[DFT (LDA)] PdNiGeSi [Pm], +5.4% shear deformation between [100] and [010]: density of states N(E) averaged over approximately E_F ± 0.2 eV = 0.265 states/eV per atom, E_strain = 12.55 meV per atom, τ_shear = 5.479 GPa
[DFT-r2SCAN] GeSi4C5 [Cm], +4.5% biaxial strain in the (100) plane: density of states N(E) averaged over approximately E_F ± 0.2 eV = 0.072 states/eV per atom, E_strain = 44.49 meV per atom, average in-plane normal stress (+ tensile, − compressive) = 14.52 GPa
[DFT-PBEsol] NiCuAl3 [P3m1], +2.4% shear deformation between [1-100] and [0001]: density of states N(E) averaged over approximately E_F ± 0.2 eV = 0.199 states/eV per atom, E_strain = 2.125 meV per atom, τ_shear = 2.054 GPa
[DFT-PBEsol] HfNaTeSe [R3m], at 8 GPa: density of states N(E) averaged over approximately E_F ± 0.2 eV = 0.399 states/eV per atom, average v_F = 5.320 10⁵ m/s
[DFT-r2SCAN] Ru3PtTiSi5 [P4mm] (remark: doubtful): density of states N(E) averaged over approximately E_F ± 0.2 eV = 0.238 states/eV per atom
[PW91] W3Mo [R-3m]: density of states N(E) averaged over approximately E_F ± 0.2 eV = 0.499 states/eV per atom, average v_F = 7.740 10⁵ m/s
[DFT-PBE] perovskite Ti3AlC: density of states N(E) averaged over approximately E_F ± 0.2 eV = 0.605 states/eV per atom, free-carrier plasma energy averaged over all directions = 3.030 eV, direction-averaged ρλ = 16.21 10⁻¹⁶ Ω m²
[DFT-r2SCAN] AlCu [Pm-3m], at 6 GPa: density of states N(E) averaged over approximately E_F ± 0.2 eV = 0.271 states/eV per atom
[DFT-PBEsol] rutile ruthenia: density of states N(E) averaged over approximately E_F ± 0.2 eV = 0.568 states/eV per atom
[DFT (LDA)] ZrSnSe4, 2D form: density of states N(E) averaged over approximately E_F ± 0.2 eV = 0.210 states/eV per atom
[DFT-PBEsol] V2InC [P63/mmc], +3% biaxial strain in the (0001) plane, other dimensions held: density of states N(E) averaged over approximately E_F ± 0.2 eV = 0.812 states/eV per atom, E_strain = 26.68 meV per atom, average in-plane normal stress (+ tensile, − compressive) = 9.512 GPa
[DFT (LDA)] aluminium [I-43d]: density of states N(E) averaged over approximately E_F ± 0.2 eV = 0.414 states/eV per atom
[PW91] Pb4C3Ge [P-43m]: density of states N(E) averaged over approximately E_F ± 0.2 eV = 0.199 states/eV per atom
[DFT-PBEsol] diiron trisulfide [R-3c], uniaxial [0001] strain of +1.5% (remark: doubtful): density of states N(E) averaged over approximately E_F ± 0.2 eV = 0.427 states/eV per atom
[DFT-PBEsol] Ba2NbSnO6 [P4/mmm], biaxially strained by -2.25% in the (001) plane, cell otherwise fixed: density of states N(E) averaged over approximately E_F ± 0.2 eV = 0.309 states/eV per atom, E_strain = 12.44 meV per atom, average in-plane normal stress (+ tensile, − compressive) = -6.422 GPa
[DFT-PBE] SnW2S5Se, 2D form: density of states N(E) averaged over approximately E_F ± 0.2 eV = 0.230 states/eV per atom
[PBE+D3(BJ)] SnZrS2Se2 [P3m1]: density of states N(E) averaged over approximately E_F ± 0.2 eV = 0.347 states/eV per atom
[optB88-vdW] RuCu3 [P-6m2]: density of states N(E) averaged over approximately E_F ± 0.2 eV = 0.750 states/eV per atom, average v_F = 4.602 10⁵ m/s
[TPSS] In2TeSe [P4/mmm], at 3 GPa (remark: doubtful: the k-mesh, or the interpolation on it, may be too coarse): density of states N(E) averaged over approximately E_F ± 0.2 eV = 0.505 states/eV per atom, average v_F = 6.697 10⁵ m/s
[DFT-PBEsol] GaTaCGe [P3m1], with the lattice vectors of GaVCGe: density of states N(E) averaged over approximately E_F ± 0.2 eV = 0.420 states/eV per atom
[DFT-PBE] BaTaInSi2 [Cmmm], with the lattice vectors of BaHfInSi2: density of states N(E) averaged over approximately E_F ± 0.2 eV = 0.721 states/eV per atom
[DFT-PBEsol] Sr2BiNbO6 [P4/mmm]: density of states N(E) averaged over approximately E_F ± 0.2 eV = 0.135 states/eV per atom
[DFT-PBEsol] TlBi [R-3m]: density of states N(E) averaged over approximately E_F ± 0.2 eV = 0.579 states/eV per atom, energy relative to the CsCl-type phase = -33.40 meV per atom
[DFT (LDA)] LiZn2Pt [Fm-3m]: density of states N(E) averaged over approximately E_F ± 0.2 eV = 0.305 states/eV per atom, average v_F = 10.02 10⁵ m/s
[PBEsol+D3(BJ)] ZnAuAlO4 [R3m]: density of states N(E) averaged over approximately E_F ± 0.2 eV = 0.309 states/eV per atom
[DFT-r2SCAN] TaNbS8 [P422]: density of states N(E) averaged over approximately E_F ± 0.2 eV = 0.235 states/eV per atom
[rSCAN] TaWS2Se2, 2D form: density of states N(E) averaged over approximately E_F ± 0.2 eV = 0.513 states/eV per atom
[DFT-PBEsol] CaZrCo4Si4 [C2/m] (remark: doubtful: the average over energy may be far from the value at the Fermi level itself, and can even change the other way): density of states N(E) averaged over approximately E_F ± 0.2 eV = 0.548 states/eV per atom
[DFT (LDA)] FeO [Fm-3m], +4.5% uniaxial strain along [111], other dimensions held: density of states N(E) averaged over approximately E_F ± 0.2 eV = 0.773 states/eV per atom, average v_F = 2.686 10⁵ m/s, spin polarization ratio near the Fermi energy = -82.38 %, largest atomic spin magnetic moment = 3.535 μ_B; vs measured: FeO (Fm-3m): ordered moment = 4.03 μB (for Fe, for the composition Fe₀.₉₉O, at 8 K, by neutron diffraction, on a powder)
[DFT-PBEsol] LiAu3 [Pm-3m], with the lattice vectors of NiAu3 (remark: doubtful): density of states N(E) averaged over approximately E_F ± 0.2 eV = 0.286 states/eV per atom, average v_F = 7.325 10⁵ m/s
[AM05] WMo2 [Fmmm], on the lattice of NbMo2: density of states N(E) averaged over approximately E_F ± 0.2 eV = 0.545 states/eV per atom, average v_F = 7.504 10⁵ m/s
[DFT-PBEsol] SrZrCo4Ge4 [C2/m], (010) plane strained biaxially by +0.75%: density of states N(E) averaged over approximately E_F ± 0.2 eV = 0.661 states/eV per atom, E_strain = 1.086 meV per atom, average in-plane normal stress (+ tensile, − compressive) = 1.625 GPa